DFT results

- MnO in P63mc: r2SCAN+U volume 13.3 Å³/atom; vs expt.: MnO (Fm-3m): volume = 10.98 Å³/atom (diffraction)
- Hg4SF2 in C2: r2SCAN+D4 volume 22.1 Å³/atom
- Ti2TaSn in P42/mmc, no. 131: DFT (PBE) net moment 0.09 μB/atom
- CaMg2Bi2 in P-3m1: HSE06+D3 calculated least direct gap 1.37 eV, density 5.98 g/cm³; vs expt.: density = 5.8 g/cm³ (Al2CaSi2 type, direct density measurement)
- Cs2SiP2 in Ibam, no. 72: r2SCAN+rVV10 density 3.65 g/cm³, energy above competing phases -110 meV/atom, cohesive energy 3.34 eV/atom
- PdHg in I41/amd, no. 141: r2SCAN meta-GGA calculated band gap 0.00 eV
- CoMoF6 in R-3, no. 148: r2SCAN+U energy of formation -2.59 eV/atom
- CsBi2Fe2O7 in P312, no. 149: r2SCAN+U volume 17.3 Å³/atom
- SeS3I in P-1, no. 2: a learned potential, on a structure that the potential relaxed and DFT didn't volume by a learned potential, on a structure that it relaxed and DFT didn't 30.85 Å³ per atom, formation energy by a learned potential, on a structure that it relaxed and DFT didn't 0.038 eV per atom, energy above rivals by a learned potential, on a structure that it relaxed and DFT didn't 38 meV per atom
- Cs3CoO3(O2) in Imma, no. 74: r2SCAN+U energy of formation -1.25 eV/atom
- La2CuAuSe4 in Pma2, no. 28: r2SCAN+rVV10 volume 24.1 Å³/atom
- BaCuTh2S5 in I4/mcm, no. 140: HSE06 hybrid DFT calculated band gap 0.00 eV
- Rb2HgNiF6 in Fm-3m, no. 225, element: Ni: PBEsol+U+V (U and V by linear response) largest moment of an atom by PBEsol+U+V 1.73 μB
- double perovskite Ba2ScNbO6 in Fm-3m, no. 225, compare: mixture: LDA against the same mixture energy in LDA above the mixture of its competing phases -89 meV per atom
- CaMn2Ge2 in I4/mmm: DFT (PBE) volume 18.1 Å³/atom; vs expt.: volume = 18.92 Å³/atom (diffraction)
- Cs2Pt3Se5 in R-3m, no. 166: HSEsol calculated band gap 1.95 eV
- NaCuMnS2 in P21/m, no. 11: r2SCAN meta-GGA calculated least direct gap 1.40 eV
- Al2BiAs in I-42d, no. 122: r2SCAN+rVV10 energy of formation -0.26 eV/atom
- SrMnF5 in Immm, no. 71: r2SCAN+U volume 16.2 Å³/atom
- cadmium pyrophosphate (Cd2P2O7) in P-31m, no. 162: r2SCAN meta-GGA calculated band gap 3.41 eV
- TlVCl3 in P63/mmc: r2SCAN meta-GGA density 4.81 g/cm³, energy above competing phases -31 meV/atom, cohesive energy 3.66 eV/atom
- LiCuO2 in P3m1, no. 156: r2SCAN meta-GGA volume 9.3 Å³/atom
- MnFeNi2 in P4/mmm, no. 123: r2SCAN meta-GGA mass that the first step takes up as F2 14.3 %
- ThMnSbN in P4/nmm, no. 129: r2SCAN+rVV10 rise of pressure for each kelvin at fixed volume and 300 K by r2SCAN 2.00 MPa/K